Ca<sub>2</sub>Au<sub>2</sub>PSb in P3m1, at 3 GPa; SevenNet-l3i5 (machine-learned potential); lowest optical phonon frequency at Γ (imaginary shown as negative) 56.02 1/cm
MgTe in F-43m, +2.4% uniaxial strain along [110], other dimensions held; vdW-DF3-opt1; calculated E<sub>gap</sub> 2.16 eV; vs observed: unstrained MgTe (F-43m): band gap 3.6 eV
Rb<sub>2</sub>PtSe<sub>2</sub> in Immm, +3.6% biaxial strain in the (100) plane; r2SCAN; E(ε) − E(0) 12.88 meV/atom; avg. in-plane stress (+ = tension) 1.811 GPa
hawleyite (CdS), +0.5% biaxial strain in the (110) plane; r2SCAN-L; E(ε) − E(0) 0.301 meV/atom; avg. in-plane stress (+ = tension) 0.419 GPa
Na<sub>2</sub>MgPbSe<sub>4</sub> in I-4, at 1 GPa; r2SCAN; average volume per atom 28.4 Å³/atom
CdHgZn2Se4 in P-42m; r2SCAN; m<sub>e</sub>* 0.08 m_e
Zr2MgIn in Cmmm; PBEsol; Poisson's ratio (Voigt–Reuss–Hill average) 0.294; polycrystalline longitudinal sound velocity 4.806 km s⁻¹; transverse wave speed c<sub>T</sub> in a polycrystalline solid 2.598 km s⁻¹; Debye temperature from elastic constants 311.6 K
MgVO3 in Cmcm, +1.6% biaxial strain in the (100) plane; PBEsol; calculated E<sub>gap</sub> 1.00 eV